Simulation summary

Compound; Space group; Case; Theory; Remark; Result; expt.
AlB2-type yttrium diboride; -; -; DFT (LDA); -; "electronic density of states near the Fermi level (within about 0.2 eV) 0.327 states/eV per atom; average Fermi velocity 6.052 10⁵ m/s"; -
Co₇Sn₄; P6̄m2; -; DFT (PBEsol); doubtful: it includes the strain energy of another functional's geometry; ΔEf 0.06 eV/atom; -
α-MnS; Fm-3m; -; DFT (PBE); not the ground state; "electronic density of states near the Fermi level (within about 0.2 eV) 0.539 states/eV per atom; average Fermi velocity 5.597 10⁵ m/s; spin polarization near the Fermi level -7.31 %; largest atomic spin magnetic moment 3.948 Bohr magnetons"; ordered moment = 4.54 μB (powder, for Mn, 4.2 K, neutron diffraction)
BiFeO₃ (bismuth iron oxide); R3c; -1.5% biaxial strain parallel to (0001); DFT (r2SCAN); not the ground state; "electronic density of states near the Fermi level (within about 0.2 eV) 0.327 states/eV per atom; spin polarization near the Fermi level -36.63 %; largest atomic spin magnetic moment 3.628 Bohr magnetons"; unstrained BiFeO3 (rhombohedrally distorted perovskite, R3c): ordered moment = 4.11 μB (single crystal, for Fe)
Fe₇Sn₄; P6̄m2; -; DFT (r2SCAN); -; net magnetic moment μ 1.57 Bohr magnetons per atom; -
romarchite (tin(II) oxide); -; -; PBE+D3(BJ); -; cell volume per atom 17.5 Å3/atom; volume = 18.13 Å³/atom (296 K, diffraction)
Ti₃Pt₃GeSi₂; P6̄; in the Ti₃Co₃GeSi₂ lattice; BLYP; -; electronic density of states near the Fermi level (within about 0.2 eV) 0.557 states/eV per atom; -
PbGeSSe; Pmm2; -; DFT (PBE); -; cell volume per atom 26.7 Å3/atom; -
RuNiSi₄; R3̄m; -; SevenNet-0 (machine-learned potential); -; ΔEf -0.40 eV/atom; -
CuIn₃; C2/m; -; MACE-MPA-0 (machine-learned potential); -; ΔEf 0.08 eV/atom; -
ZnAl6SnN8; Pm; -3% uniaxial strain along [010]; PBEsol+D3(BJ); -; calculated Eg^dir 2.053 eV; -
ordered Ge₁.₅Si₁.₅N₄; Imm2; +2% biaxial strain parallel to (001); DFT (PBEsol); -; "E(ε) − E(0) 10.08 meV/atom; avg. in-plane stress (+ = tension) 8.439 GPa"; -
ordered Ga₀.₂₅Al₀.₇₅As; Cm; -; PET-OMAD-S (machine-learned potential); -; cell volume per atom 22.9 Å3/atom; -
Rh₂Co₄CuAl₇; Amm2; shear strain of +1.8% between the [100] and [010] directions; DFT (PBEsol); doubtful; shear stress σs 2.422 GPa; -
SiC; Cc; -; GFN1-xTB (tight binding); -; cell volume per atom 11.5 Å3/atom; SiC (R3m): volume = 10.33 Å³/atom (diffraction)
GaS; R-3m; -; SevenNet-0+D3(BJ) (machine-learned potential); -; lowest ω_opt(Γ) (< 0 if imaginary) 51.45 cm⁻¹; -
Al2PAs; R3m; -; MS2; -; electron effective mass 0.32 m₀; -
CoFe₃B₄; Pm; -; DFT (PBE); -; "electronic density of states near the Fermi level (within about 0.2 eV) 0.695 states/eV per atom; spin polarization near the Fermi level -71.73 %; largest atomic spin magnetic moment 1.293 Bohr magnetons"; -
Hf₂Zr₅N₇; C2/m; -1.2% biaxial strain parallel to (010); DFT (PBEsol); -; "cell parameter a 10.53 Å; b-axis length 3.234 Å; unit-cell parameter c 9.500 Å; density 9.402 g/cc; mean distance to the closest neighbouring atom 2.226 Å; d_min(N–first shell) 2.206 Å"; -
Hf₂TiMoSi₄; Pmmm; external pressure of 16 GPa; DFT (r2SCAN); -; electronic density of states near the Fermi level (within about 0.2 eV) 0.504 states/eV per atom; -
CrW₂CN₂; Amm2; uniaxially strained by +1% along [100]; DFT (PBE); -; "electronic density of states near the Fermi level (within about 0.2 eV) 0.483 states/eV per atom; E(ε) − E(0) 2.567 meV/atom; tension-positive uniaxial stress 8.236 GPa"; -
YScN₂; P3̄m1; -; PET-OMat-S (machine-learned potential); -; lowest ω_opt(Γ) (< 0 if imaginary) 87.20 cm⁻¹; -
HfZrO4; P-4m2; at 12 GPa; AM05; without LO-TO splitting; highest optical phonon frequency at Γ 703 cm⁻¹; -
PtCo3Ge2Si2; Pm; at 6 GPa; rev-vdW-DF2; -; cell volume per atom 13.0 Å3/atom; -
BaSrTi₂O₆ (BST 50/50); Pm; -; MS2; -; calculated bandgap 2.31 eV; Ba0.5Sr0.5TiO3 (alloy, Pm-3m): optical gap = 3.05 eV (film, spin-coated at 5500 rpm on Si, annealed at 850 C, Tauc plot from reflectance)
cubic lanthanum aluminium oxide; -; uniaxially strained by +3% along [110]; WC; -; electron effective mass 0.55 m₀; -
L21 Ru₂FeSn; -; (001) biaxial strain, ε∥ = +2.4%, ε⊥ = 0; DFT (LDA); -; net magnetic moment μ 0.99 Bohr magnetons per atom; unstrained Ru2FeSn (Heusler, Fm-3m): saturation moment per atom = 0.825 μB (77 K, in a field of 7 kOe)
Ti₂Nb₄C₃; P3̄m1; -; DFT (PBE); -; "density 6.700 g/cc; mean distance to the closest neighbouring atom 2.167 Å; cell parameter a 3.111 Å; unit-cell parameter c 14.89 Å; ⟨d⟩ from the Ti site to its 3 NNs 2.141 Å"; -
MoSSe; -; isolated sheet, uniaxially strained in-plane by +1.6%, normal to a shortest lattice vector; MS2; doubtful; conduction band minimum below the vacuum level 4.52 eV; -
InAlO₃; P6₃/mmc; external pressure of 1.5 GPa; DFT (PBEsol); -; calculated Eg^dir 2.654 eV; -
GeSi2; P3m1; +1% uniaxial strain along [0001]; HSE06@PBE; -; calculated Eg^dir 1.972 eV; -
tetragonal lead(II) titanate; -; external pressure of 8 GPa; DFT (PBEsol); -; direction-averaged hole mass mh (harmonic mean) 0.414 m₀; -